When Ti2Rh2Zn intermetallic [Immm] is calculated with r2SCAN meta-GGA, the calculated band gap is 0.0 eV.
We ran HSE06 hybrid DFT on the rubidium actinium platinum oxide RbAcPtO3 [C2/m] and found that its calculated band gap is 2.0 eV.
When La2AgZn4Al3 intermetallic [P-4m2] is calculated with r2SCAN meta-GGA, the calculated band gap is 0.0 eV.
We ran HSE06 hybrid DFT on Zn3SeS2 [Cc] and found that its calculated band gap is 3.0 eV.
When Cs3As2Br6Cl3 [P-3m1] is calculated with HSE06 hybrid DFT, the calculated band gap is 2.7 eV.
When CuP2 (copper diphosphide) [C2/c] is calculated with HSE06 hybrid DFT, the calculated band gap is 0.0 eV. Measurements on CuP2 (P21/c) find a band gap of 1.55 eV (optical absorption edge at room temperature).
We ran r²SCAN+U on the potassium lithium uranium oxide KLi6UO6 [R-3m] and found that its calculated band gap is 2.8 eV.
We ran HSE06 hybrid DFT on C10H12O3N2 [P1] and found that its calculated band gap is 6.1 eV.
We ran r²SCAN+rVV10 on Sn2AsTe [P-3m1] and found that its calculated band gap is 0.0 eV.
When Sc2IrCuAl4 intermetallic [Amm2] is calculated with r2SCAN meta-GGA, the calculated band gap is 0.0 eV.
We ran HSE06 hybrid DFT on C10H14O2 [Cc] and found that its calculated band gap is 6.0 eV.
We ran HSE06 hybrid DFT on Cd(SH)I [Pmn21] and found that its calculated band gap is 2.3 eV.
We ran r²SCAN+rVV10 on Cs2PaBr5Cl [I4mm] and found that its calculated band gap is 1.2 eV.
When Cs2Mg3F8 [C2/m] is calculated with HSE06 hybrid DFT, the calculated band gap is 8.0 eV.
We ran r2SCAN meta-GGA on NiRh2In3 intermetallic [P-3m1] and found that its calculated band gap is 0.0 eV.
When Sc3AlTe6 [Cmc21] is calculated with HSE06 hybrid DFT, the calculated band gap is 1.4 eV.
When NiRu2Ir6 intermetallic [C2/m] is calculated with HSE06 hybrid DFT, the calculated band gap is 0.0 eV.
We ran HSE06 hybrid DFT on K4FeP2S8 [P-1] and found that its calculated band gap is 3.1 eV.
When C18H10F8 [P-1] is calculated with HSE06 hybrid DFT, the calculated band gap is 2.7 eV.
When the sodium thallium molybdenum chloride NaTl2MoCl6 [R-3m] is calculated with r²SCAN+U+rVV10, the calculated band gap is 3.6 eV.
We ran HSE06 hybrid DFT on the copper manganese oxide Cu3MnO6 [P21/c] and found that its calculated band gap is 0.0 eV.
When NaB13C2 [Imma] is calculated with HSE06 hybrid DFT, the calculated band gap is 3.4 eV.
When the lithium uranium nitride LiUN2 [I41/amd] is calculated with HSE06 hybrid DFT, the calculated band gap is 2.2 eV.
We ran r2SCAN meta-GGA on Y5CoSe4 [I4/m] and found that its calculated band gap is 0.0 eV.